[rSCAN] TaCo2P2 in P-3m1: DOS near E_F (about ±0.2 eV) = 0.510 states/eV per atom
[DFT (PBEsol)] CaTa2O6 in P4/mmm (remark: doubtful): hole effective mass (harmonic mean over directions) = 1.462 mₑ
[HSE06+D3(BJ)] Sn2GeS3Se3 in P3m1 (remark: without LO-TO splitting): highest Γ-point phonon frequency = 360 1/cm
[DFT (LDA)] Zr4Ti4Si3Ge in I4mm (remark: doubtful: it includes the strain energy of another functional's geometry): formation energy from the elements = -0.81 eV atom⁻¹
[DFT (PBEsol)] W2VSi2C5 in P3m1 (remark: without LO-TO splitting): highest Γ-point phonon frequency = 790 1/cm
[DFT (PBEsol)] VTiSiC3 in P3m1, +2.4% shear strain between [11-20] and [1-100]: frequency of the lowest Γ-point optical mode (negative values denote imaginary frequencies) = 96.30 1/cm
[DFT (r2SCAN)] Li2AcAlSe3S in Cm: unit cell dimension a = 7.917 Å, lattice parameter b = 9.796 Å, length of lattice vector c = 6.208 Å, crystallographic density D_x = 4.789 g/cm3, average distance from each atom to its closest neighbor = 2.470 Å, angle β between the conventional lattice vectors a and c = 129.3 °
[DFT (r2SCAN)] SrPb4Se5 in Immm: hole effective mass (harmonic mean over directions) = 0.215 mₑ
[DFT (PBEsol)] Hg2Sn2As3Sb in C2: average nearest-neighbor distance at the 4-coordinate Hg site = 2.675 Å
[hybrid DFT (HSE06)] TiTaRuAl5 in P4/mmm: theoretical band-gap energy = 0.00 eV
[PET-OMAD-S (machine-learned potential)] GaAl2N3 in P4/nmm, at 5 GPa: V/N = 8.5 Å^3/atom
[DFT (r2SCAN)] Ti2MoC2Si in P63mc: phonon-limited basal-plane resistivity at 300 K = 26.96 micro-ohm cm, phonon-limited electrical resistivity ρ_c at 300 K = 42.52 micro-ohm cm, electron-phonon coupling parameter = 0.463, electron mean free path (EMFP) at 300 K = 7.345 nm
[hybrid DFT (HSE06)] Ag2HgSnS2Se2 in Fmm2: conduction-band effective mass = 0.09 mₑ
[LDA (VWN)] SrAl2Te4 in I422, -2.25% biaxial strain in the (001) plane: theoretical band-gap energy = 1.38 eV
[DFT (LDA)] V3CN2 in Immm: DOS near E_F (about ±0.2 eV) = 0.721 states/eV per atom
[PBEsol+D3(BJ)+SOC] SrLa2S2H4 in I4/mmm, on the lattice of SrAc2S2H4: theoretical band-gap energy = 0.84 eV
[DFT (PBEsol)] hexagonal ZnSe, -3% biaxial strain in the (10-10) plane (remark: without LO-TO splitting): highest Γ-point phonon frequency = 235 1/cm; vs measured: unstrained ZnSe (zinc blende, F-43m): highest zone-centre phonon = 205 cm⁻¹ (powder, 300 K, Raman scattering)
[DFT (r2SCAN)] Li3CeBi2 in P-3m1, +1.5% biaxial strain in the (10-10) plane, other dimensions held: largest single-site spin moment (m_max) = 1.062 μ_B, strain energy E_s = 3.243 meV per atom, mean in-plane stress (negative in compression) = 1.383 GPa
[B3LYP] MnGa2Se4 in I-4, -1.2% biaxial strain in the (001) plane: theoretical band-gap energy = 2.54 eV; vs measured: MnGa2Se4 (I-4): optical gap = 2.5 eV (at 298 K, from a Tauc plot of absorption, on a single crystal)
[DFT (PBEsol)] CaPd3Au2 in P6/mmm: V/N = 18.5 Å^3/atom
[DFT (PBEsol)] YAgSe2 in C2/m, +1% biaxial strain in the (010) plane, other dimensions held (remark: without LO-TO splitting): highest Γ-point phonon frequency = 197 1/cm
[PBE0] Ag2MgSnCl6 in R3: incompressibility = 38 GPa
[MS1] β-Sn in I41/amd, +2.4% biaxial strain in the (100) plane: DOS near E_F (about ±0.2 eV) = 0.459 states/eV per atom, ⟨v_F⟩ = 13.24 10⁵ m/s, strain energy E_s = -2.065 meV per atom, mean in-plane stress (negative in compression) = 0.397 GPa
[DFT (LDA)] MgIrZn in I4mm: DOS near E_F (about ±0.2 eV) = 0.248 states/eV per atom, ⟨v_F⟩ = 7.626 10⁵ m/s, isotropically averaged Drude plasma energy = 5.176 eV, ω_p (basal plane) = 4.704 eV, Drude plasma energy ħω_p along the c axis = 6.010 eV, bulk resistivity × MFP, directional mean = 14.33 10⁻¹⁶ Ω m²
[sX-LDA] HgSnS in Pmn21: theoretical band-gap energy = 0.74 eV
[DFT (PBEsol)] Zn3SSeTe in Imm2: highest Gamma-point phonon wavenumber of the calculated cell = 282.7 1/cm
[DFT (PBEsol)] RbLiPdF6 in P312 (remark: without LO-TO splitting): highest Γ-point phonon frequency = 598 1/cm
[hybrid DFT (HSE06)] CrP in I41md: DOS near E_F (about ±0.2 eV) = 0.588 states/eV per atom, ⟨v_F⟩ = 3.671 10⁵ m/s
[hybrid DFT (HSE06)] ScCo2ZnGe2 in P-3m1 (remark: doubtful: it includes the strain energy of another functional's geometry): formation energy from the elements = -0.21 eV atom⁻¹
[DFT (LDA)] CoSi in P63/mmc: formation energy from the elements = -0.48 eV atom⁻¹; vs measured: CoSi (P213): formation enthalpy = -100 kJ/mol (298 K)
[hybrid DFT (HSE06)] KBC in P63/mmc: V/N = 11.5 Å^3/atom
[HSE06+D3(BJ)] ScSb3Se4Te2 in Pm: formation energy from the elements = -0.58 eV atom⁻¹